Calculated properties

Formula & Space group & System & experiment & Functional & Remark & Result \\
\hline
trigonal H$_4$Mg$_3$O$_5$ & P$\bar{3}$m1 & +1.6% [1$\bar{1}$00] uniaxial strain & - & PBEsol+D3 & - & hole mass (harmonic mean over directions) 1.186 m_e \\
ZrMoCu6 & Pmm2 & - & - & GGA-PBE & - & energy of formation 0.06 eV per atom \\
CdZnSe2 & P3m1 & at 6 GPa & CdZnSe2 (alloy, F-43m) at ambient pressure: band gap = 2.1 eV (experimental value quoted from Adachi's 2009 compilation) & HSE06@PBE & - & computed band gap 1.85 eV \\
Ni & Fm-3m & no spin & Ni (Fm-3m): a = 3.52 Å; Ni (fcc, Fm-3m): density = 8.9 g/cm³ (298 K) & GGA-PBEsol & - & lattice constant a 3.456 Å; density 9.444 g/cm³; mean distance to the nearest neighbour 2.444 Å \\
orthorhombic PRu$_2$S & Pmm2 & - & - & r²SCAN & - & density of states within about 0.2 eV of the Fermi level 0.552 states/eV per atom; mean Fermi velocity 3.451 10⁵ m/s \\
monoclinic Bi$_2$Ge$_2$Se$_2$Te$_3$ & Cm & - & - & TPSS & doubtful: it includes the strain energy of another functional's geometry & energy of formation -0.19 eV per atom \\
tetragonal Ge$_2$HfTa & P4/mmm & - & - & LDA & - & lowest optical phonon at the zone centre (negative if imaginary) 50.89 cm⁻¹ \\
HfZrTa2O8 & C222 & - & - & CHGNet 0.3.0 (machine-learned potential) & - & shear modulus (Hill average) 20.31 GPa; Young's modulus (Hill average) 57.78 GPa; Poisson's ratio (Hill average) 0.422; longitudinal speed of sound in a polycrystal 4.475 km/s; transverse speed of sound in a polycrystal 1.639 km/s; elastic Debye temperature 230.4 K \\
rhombohedral BiFe$_2$AlO$_6$ & #146 & -1.5% biaxial strain in the (0001) plane & - & GGA-PBE & - & hole mass (harmonic mean over directions) 1.740 m_e; largest spin moment on one atom 3.457 μB; energy relative to the unstrained cell 4.618 meV/atom; mean in-plane stress, positive in tension -4.403 GPa \\
tetragonal In$_2$MoO$_6$ & P4$_2$/mnm & lattice parameters set to Ga$_2$MoO$_6$ values & - & HSE06 & - & computed smallest direct gap 2.841 eV \\
monoclinic InO$_3$Sc & Cm & - & - & r²SCAN & doubtful: two programs disagree under PBEsol & hole mass (harmonic mean over directions) 2.414 m_e \\
SSeTi & - & 2D form & - & GGA-PBEsol & - & work function 5.48 eV \\